Task: estimate the LDA result for aluminum thiophosphate (P222, orthorhombic).
Answer: atomic volume 23.1 Å³ per atom
Measurements on it find a volume of 23.99 Å³/atom (diffraction).

Task: estimate the SCAN result for CoNi5O6 (P-3m1, trigonal) (+2.4% (0001) biaxial strain, out-of-plane dimension fixed).
Answer: maximum site-projected spin moment 2.599 Bohr magnetons

Q: What does Stillinger-Weber (force field) give for ordered Cd0.8Hg0.2S (P3m1, trigonal) (ε_[0001] = -0.8%, uniaxial)?
A: The atomic volume is 24.8 Å³ per atom.

Task: estimate the GGA-PBE result for Hg2MgTe3 (Imm2, orthorhombic).
Answer: atomic volume 36.1 Å³ per atom

Q: What does PET-OMAD-S (machine-learned potential) give for Li3Cd (Fm-3m, cubic) (ε_[111] = +1.5%, uniaxial)?
A: The atomic volume is 17.9 Å³ per atom.

Q: What does r²SCAN give for ordered CdSe0.25Te0.75 (Pmm2, orthorhombic)?
A: The density ρ is 5.635 g/cm3, the mean nearest-neighbour (NN) spacing is 2.753 Å, the a-axis lattice constant is 4.568 Å, the lattice parameter b is 9.142 Å, the c lattice constant is 6.432 Å and the smallest separation between any cadmium atom and another atom is 2.678 Å.

Task: estimate the r²SCAN result for Zr2Au (I4/mmm, tetragonal).
Answer: lowest Γ-point phonon frequency excluding acoustic modes (imaginary reported as negative) 86.21 cm-1

Q: What does EAM (force field) give for Fe5Co4Pd (P4/mmm, tetragonal) ((001)-plane biaxial strain: +1%) (remark: doubtful: it relaxed to a cell whose proportions differ from the given one's by over 8%)?
A: The atomic volume is 11.7 Å³ per atom.

Task: estimate the LDA result for CdSnO2 (P4mm, tetragonal).
Answer: calculated band gap Eg 0.48 eV

Task: estimate the WC result for a 2D sheet of ordered Sn0.5Ge0.5S0.5Se1.5.
Answer: calculated band gap Eg 0.29 eV

Task: estimate the GGA-PBE result for Nb2MoRu9 (P4/mmm) (at 4 GPa).
Answer: atomic volume 14.4 Å³ per atom

Q: What does GGA-PBEsol give for FeGa2Te4 (P-42m) (+1% biaxial strain in the (001) plane) (remark: not the ground state)?
A: The lattice strain Δd/d0 of the (001) planes is -1.044 %.

Task: estimate the GGA-PBE result for Nd4FeGa12 (Im-3m, cubic).
Answer: a-axis lattice constant 8.771 Å

Task: estimate the LDA result for Na2BiAsSnS6 (P3, trigonal).
Answer: E_f -0.65 eV per atom

Task: estimate the GFN1-xTB (tight binding) result for 3C-silicon carbide (F-43m, cubic) (ε_[110] = +1.5%, uniaxial).
Answer: reciprocal of the direction-averaged inverse hole effective mass 0.730 m_0, E_strain 2.732 meV/atom and applied uniaxial stress (σ > 0 for tension) 5.154 GPa
Experiment gives unstrained SiC (3C, F-43m) a hole mass of 0.45 m_e.

Q: What does MACE-MPA-0+D3(BJ) (machine-learned potential) give for ordered HfS0.5Se1.5 (P3m1, trigonal) ((0001)-plane biaxial strain: +2%)?
A: The atomic volume is 24.1 Å³ per atom.

Q: What does r²SCAN give for Pb2TiSnO6 (P4/mmm, tetragonal)?
A: The reciprocal of the direction-averaged inverse hole effective mass is 0.515 m_0.

Task: estimate the LDA result for B2 ScAg (Pm-3m).
Answer: mean density of states in a window of roughly ±0.2 eV centred on EF 0.847 states/eV per atom and ⟨vF⟩ 4.397 10⁵ m/s

Q: What does GGA-PBEsol give for manganese(II) oxide (R-3m, rhombohedral) ((0001)-plane biaxial strain: -0.5%)?
A: The a-axis lattice constant is 3.130 Å, the c lattice constant is 7.327 Å, the density ρ is 5.685 g/cm3, the mean nearest-neighbour (NN) spacing is 2.181 Å, the d_min(O–first shell) is 2.181 Å and the distance from oxygen to the furthest atom in its first coordination sphere is 2.181 Å.
When unstrained MnO (NaCl type, rhombohedrally distorted, R-3m) is measured, a = 4.45 Å. When unstrained MnO (manganosite, Fm-3m) is measured, the density is 5.46 g/cm³.

Q: What does MACE-MPA-0 (machine-learned potential) give for WMo (Cmmm) (-1% biaxial strain in the (100) plane)?
A: The E_strain is 6.119 meV/atom and the mean in-plane stress σ∥ (positive = tensile) is -6.276 GPa.

Q: What does non-SCC DFTB (tight binding) give for silica (P41212, tetragonal) (under 4 GPa)?
A: The enthalpy relative to the P63/mmc phase is -127.3 meV/atom.

Task: estimate the GGA-PBE result for SnP3 (R-3m) (+3% uniaxial strain along [0001]).
Answer: lowest Γ-point phonon frequency excluding acoustic modes (imaginary reported as negative) 72.35 cm-1

Task: estimate the r²SCAN result for LiCrRu2 (Fm-3m, cubic) (remark: without LO-TO splitting).
Answer: highest optical phonon frequency at Γ 517 cm-1

Q: What does PET-MAD-S 1.6 (machine-learned potential) give for NbTiMo2 (Fm-3m, cubic)?
A: The Voigt–Reuss–Hill shear modulus is 39.22 GPa, the polycrystalline Young's modulus (Hill) is 108.1 GPa, the elastic modulus C11 is 213.4 GPa, the elastic modulus C12 is 116.2 GPa, the elastic modulus C44 is 33.96 GPa and the Hill-averaged Poisson ratio is 0.379.

Task: estimate the PBEsol+D3 result for S (P3221) (+1.5% biaxial strain in the (0001) plane).
Answer: E_strain 1.117 meV/atom and mean in-plane stress σ∥ (positive = tensile) 0.515 GPa

Task: estimate the LDA result for Ga2AlAs3 (P3m1, trigonal).
Answer: lowest Γ-point phonon frequency excluding acoustic modes (imaginary reported as negative) 58.53 cm-1

Task: estimate the LAK result for ordered W0.5Mo0.5Se0.5Te1.5 (Pm, monoclinic).
Answer: mean density of states in a window of roughly ±0.4 eV centred on EF 0.255 states/eV per atom

Q: What does PET-OMat-S (machine-learned potential) give for hexagonal-diamond germanium?
A: The elastic modulus C44 is 34.42 GPa.

Q: What does GGA-PBE give for wurtzite magnesium telluride?
A: The atomic volume is 34.4 Å³ per atom.
In the lab, it shows a volume of 32.42 Å³/atom (diffraction).

Task: estimate the SevenNet-l3i5 (machine-learned potential) result for Sr2HfMnO6 (P4/mmm, tetragonal) (under 5 GPa) (remark: not the ground state).
Answer: atomic volume 12.7 Å³ per atom

Task: estimate the PBE+U result for Mg3CrO4F (I4/mcm, tetragonal).
Answer: a-axis lattice constant 5.862 Å and c lattice constant 10.99 Å

Task: estimate the GGA-PBE result for A-type yttrium oxide.
Answer: E_f -3.54 eV per atom
When Y2O3 (cubic, Ia-3) is measured, the formation enthalpy is -455.4 kcal/mol, or -3.95 eV/atom (298 K).